| Crystal | Symmetry | Method | Result | experiment |
|---|---|---|---|---|
| AgNbO7Se2 | Cmcm | hybrid DFT (HSE06) | calculated least direct gap 2.88 eV; calculated band gap with spin-orbit coupling 2.84 eV | band gap 3.12 eV (powder, 295 K, diffuse reflectance) |
| Ir2Na2PtS6 | C2/m | hybrid DFT (HSE06) | calculated least direct gap 1.97 eV; calculated band gap with spin-orbit coupling 1.85 eV; calculated least direct gap with spin-orbit coupling 1.93 eV | - |
| KS8V5 | Cm | hybrid DFT (HSE06) | calculated least direct gap 1.42 eV | - |
| TlCoSbCl6 | P312 | r²SCAN+U+rVV10 | calculated least direct gap 2.51 eV; calculated band gap with spin-orbit coupling 2.33 eV | - |